Calculated properties

In experiments on Fe4N (γ', Pm-3m), the ordered moment is 2.01 μB (for Fe, Fe(II) face-centre site, neutron or hyperfine field). With GGA-PBE, we obtain for Fe4N (P-43m, cubic) a D(E) averaged from about 0.2 eV below to about 0.2 eV above EF of 1.228 states/eV per atom, a spin polarisation near the Fermi level of -44.49 % and a largest atomic spin magnetic moment of 2.186 μB. Calculations on Hf2Pb2N3F3 (Pmmm, orthorhombic) with GGA-PBE (remark: without LO-TO splitting) yield an ω_max(Γ) of 801 cm⁻¹. With GGA-PBEsol, we obtain for body-centered cubic Mo (+1.2% strain applied along the [111] axis) a D(E) averaged from about 0.2 eV below to about 0.2 eV above EF of 0.620 states/eV per atom, a Fermi-surface average of vF of 8.014 10⁵ m/s, an elastic strain energy of 2.053 meV atom⁻¹ and a uniaxial stress (tension positive) of 3.361 GPa. With revPBE+D3, we obtain for hexagonal Rb3Sb (P6_3/mmc, hexagonal) (-4.5% strain applied along the [1-100] axis) (remark: without LO-TO splitting) an ω_max(Γ) of 95 cm⁻¹. Calculations on NbW3Se8 (Pmm2) (-2% uniaxial strain along [100]) with r²SCAN+D3(BJ) yield an a of 3.272 Å, a lattice parameter b of 12.98 Å, a lattice parameter c of 5.811 Å, a ρ of 8.589 g cm⁻³, a ⟨dNN⟩ of 2.530 Å and a minimum first-shell coordination distance d_min of Se of 2.527 Å. With GGA-PBE, we obtain for Zn3Cd2MgO6 (C222, orthorhombic) ((010)-plane biaxial strain: +1%) an a of 4.848 Å, a lattice parameter b of 14.12 Å, a lattice parameter c of 4.843 Å, a ρ of 5.422 g cm⁻³, a ⟨dNN⟩ of 2.044 Å and a minimum first-shell coordination distance d_min of Zn of 2.017 Å. Calculations on BaCaZr2O6 (Cmcm) with r²SCAN yield an E_f of -3.60 eV/atom. With GGA-PBEsol, we obtain for Pt8GeSi7 (Pm, monoclinic) (ε = -3% along [001], all other strain components zero) a ⟨dNN⟩ of 2.408 Å, a minimum first-shell coordination distance d_min of Ge of 2.477 Å and a longest Ge bond length in the first coordination shell of 2.846 Å. With GGA-PBE, we obtain for Mg4As2O9 (P-3, trigonal) (at p = 4 GPa) a volume per atom of 9.9 Å³ per atom. With TPSS, we obtain for Re2CsO6 (Fd-3m, cubic) a D(E) averaged from about 0.4 eV below to about 0.4 eV above EF of 0.534 states/eV per atom, a spin polarisation near the Fermi level of 8.40 % and a largest atomic spin magnetic moment of 0.886 μB. With GGA-PBE, we obtain for Fe3Lu4B6 (C2/m, monoclinic) a largest atomic spin magnetic moment of 2.430 μB. In the lab, CoB (Pnma) shows a volume of 7.86 Å³/atom (diffraction). With PET-MAD-S 1.6 (machine-learned potential), we obtain for CoB (Pnma, orthorhombic) a volume per atom of 7.5 Å³ per atom. With WC, we obtain for Zn3Cd2S5 (R3m, rhombohedral) a volume per atom of 21.2 Å³ per atom. Experimentally, unstrained SnCu2S3 (Cc) has a volume of 20.06 Å³/atom (293 K, diffraction). With DFT-LDA, we obtain for mohite (SnCu2S3) ((001)-plane biaxial strain: +1%) a volume per atom of 19.2 Å³ per atom. Calculations on β-Li3N (P6_3/mmc, hexagonal) ((10-10)-plane biaxial strain: +2.25%) with MACE-MPA-0 (machine-learned potential) yield an elastic strain energy of 3.727 meV atom⁻¹ and an average in-plane normal stress (+ tensile, − compressive) of 2.814 GPa. As measured, LuIn3 (Pm-3m) has a volume of 23.59 Å³/atom (diffraction). Calculations on LuIn3 (Pm-3m) with rSCAN yield a volume per atom of 23.6 Å³ per atom. With PBEsol+U, we obtain for CuInS2 (P63/mmc) an elastic stiffness c13 of 52.43 GPa, an elastic stiffness c33 of 219.1 GPa, an elastic stiffness c44 of 0.45 GPa and a Voigt-Reuss-Hill Poisson ratio ν_VRH of 0.423. With MACE-MPA-0 (machine-learned potential), we obtain for Pt7NiGe3Si5 (Pm) (-1.2% biaxial strain in the (001) plane) an elastic strain energy of 3.180 meV atom⁻¹ and an average in-plane normal stress (+ tensile, − compressive) of -2.789 GPa. With GFN1-xTB (tight binding), we obtain for AlGa2As3 (P-4m2, tetragonal) ((110)-plane biaxial strain: +3%) an elastic strain energy of 9.520 meV atom⁻¹ and an average in-plane normal stress (+ tensile, − compressive) of 2.083 GPa. Calculations on GeSi2C2 (R3m) (+1.6% biaxial strain in the (0001) plane) with LAK yield a D(E) averaged from about 0.2 eV below to about 0.2 eV above EF of 0.106 states/eV per atom. Calculations on cubic MoBaO3 (at p = 15 GPa) with r²SCAN (remark: without LO-TO splitting) yield an ω_max(Γ) of 638 cm⁻¹. Calculations on WRuHfN3 (I4mm, tetragonal) with GGA-PBEsol yield an E_f of -0.50 eV/atom. Calculations on Ti2N2O (Cmc2_1, orthorhombic) with MACE-MPA-0 (machine-learned potential) (remark: without LO-TO splitting) yield an ω_max(Γ) of 743 cm⁻¹. Measurements on unstrained ZrSiO4 (I41/a) find a highest zone-centre phonon of 887 cm⁻¹ (298 K, Raman). With GGA-PBEsol, we obtain for reidite (ZrSiO4) (I41/a) (+1% biaxial strain in the (100) plane) (remark: without LO-TO splitting) an ω_max(Γ) of 869 cm⁻¹. With r²SCAN+rVV10, we obtain for Sn4C3Ge (R3m) a volume per atom of 18.6 Å³ per atom. Calculations on Sn8AuPd (C222, orthorhombic) ((010)-plane biaxial strain: +0.8%) with rSCAN (remark: doubtful) yield an elastic strain energy of 0.970 meV atom⁻¹. Experiment gives PbO (phase not stated) a band gap of 1.9 eV (298 K). Calculations on PbO (Cmce, orthorhombic) with rev-vdW-DF2 yield a theoretical bandgap energy of 1.69 eV. Calculations on a nanosheet of NiCoBr4 (under an in-plane biaxial strain of +0.75%) with LDA+U yield a conduction band minimum below the vacuum level of 5.13 eV. With GGA-PBEsol, we obtain for GaMo3 (Pm-3n, cubic) (lattice fixed to that of V3Ga) a ⟨dNN⟩ of 2.432 Å and a Mo-site bond length averaged over the 14 nearest neighbours of 2.745 Å. With PBE+D3(BJ), we obtain for Bi5SbTe6 (P3m1) (remark: doubtful: the gap is so narrow that the bands may be crossed or inverted) a theoretical bandgap energy of 0.07 eV. Calculations on In4GaAs2Bi3 (I-4m2) (on the lattice of In4GaAs2Sb3) with HSE yield a theoretical bandgap energy of 0.00 eV. Calculations on sulphotsumoite (Bi3Te2S) ((0001)-plane biaxial strain: -1.6%) with HSE (remark: doubtful: the gap is so narrow that the bands may be crossed or inverted) yield a theoretical bandgap energy of 0.10 eV.